Calculated properties

When trigonal Ti2Pt3S4Se6 (P3m1) (at 8 gigapascals) is calculated with r²SCAN+D3(BJ), the volume is 18 Å³ per atom. Experimentally, unstrained ZnS (P63mc) has a volume of 19.81 Å³/atom (diffraction). When trigonal ZnS (P3m1) (-2.4% (11-20) biaxial strain) is calculated with GGA-PBEsol, the volume is 19 Å³ per atom.